DFT results

At the PBEsol level, xenotime-type lutetium phosphate (under 8 GPa pressure) shows a lowest optical phonon frequency at Γ (imaginary shown as negative) of 73.44 1/cm, a Tr(κ_L)/3 at 300 K of 18.71 W/(m·K), a phonon thermal conductivity perpendicular to the c-axis at 300 K of 17.97 W/(m·K), a c-axis κ_lat at 300 K of 20.19 W/(m·K) and an average lattice thermal conductivity of the isotopically pure crystal at 300 K of 18.72 W/(m·K). In the lab, LuPO4 (I41/amd) at ambient pressure shows a thermal conductivity of 11.97 W/(m K) (polycrystal, 98% dense, 293 K, from thermal diffusivity and specific heat). According to HSE06, tetragonal manganese cobalt silicide Mn3Co4Si (I4/mmm) has a density of states within about 0.2 eV of the Fermi energy of 0.384 states/eV per atom, a degree of spin polarisation around E_F of -24.32 % and a max. atomic spin moment m_s of 3.798 μ_B. According to PBEsol, trigonal indium gallium aluminum antimonide InGa4AlSb6 (P3m1) has a C44 of 24.57 GPa, a polycrystalline Poisson's ratio ν (Hill average) of 0.269, a calculated Vickers hardness (empirical relation) of 4.093 GPa, a polycrystalline longitudinal elastic wave velocity v_l of 3.994 km s⁻¹, a transverse acoustic velocity v_T in polycrystalline form of 2.247 km s⁻¹ and a Debye characteristic temperature from elastic data of 240.4 K. At the PBEsol level, monoclinic BaSrCa2Au4Zn4 (C2/m) shows a V/N of 23.1 Å³/atom. According to LDA, rhombohedral In4PAsSb2 (R3m) has a V/N of 29.9 Å³/atom. According to vdW-DF3-opt1, trigonal barium indium tungsten oxide Ba3In2WO9 (P-3m1) has a calculated minimum direct band gap of 2.608 eV. According to PBEsol, tetragonal MgBi2 intermetallic (I4_122) has an arithmetic mean of the Voigt and Reuss shear moduli of 6.57 GPa, an E_Hill of 18.38 GPa, a C11 of 33.84 GPa, a C12 of 33.34 GPa, a C13 of 22.35 GPa and a C33 of 49.52 GPa. According to MACE-MPA-0 (machine-learned potential), monoclinic AgInTe2O8 (C2/m) (remark: without LO-TO splitting) has a maximum zone-center phonon frequency (no LO-TO splitting) of 760 1/cm. According to PET-OMat-S (machine-learned potential), tetragonal Pt2AgZn intermetallic (P4/mmm) has an arithmetic mean of the Voigt and Reuss shear moduli of 47.21 GPa, an E_Hill of 128.9 GPa, a C11 of 249.3 GPa, a C12 of 90.80 GPa, a C13 of 143.6 GPa and a C33 of 184.6 GPa. According to LDA, Mg5HgSe4Te2 (P3m1) has a V/N of 28.5 Å³/atom. At the PBEsol+D3(BJ) level, monoclinic Cd3STeSe (Cm) (remark: doubtful: it includes the strain energy of another functional's geometry) shows a ΔH_f of -0.44 eV per atom. At the GFN1-xTB (tight binding) level, trigonal In2Ga2As3Sb (P3m1) (under 1 GPa pressure) shows a V/N of 26.1 Å³/atom. According to rVV10, triclinic CuAgAl2C2O2Cl8 (P1) (uniaxial strain ε = +1.5% along [010]) has a lowest optical phonon frequency at Γ (imaginary shown as negative) of 26.84 1/cm. According to WC, trigonal gallium aluminum phosphide GaAl2P3 (P3m1) has a V/N of 20.6 Å³/atom. According to GFN1-xTB (tight binding), hexagonal close-packed ruthenium (+2% axial strain along [1-100] at fixed cross-section) has a lowest optical phonon frequency at Γ (imaginary shown as negative) of 149.2 1/cm. According to LDA, Cu3Au-type TiIr3 (remark: without LO-TO splitting) has a maximum zone-center phonon frequency (no LO-TO splitting) of 217 1/cm.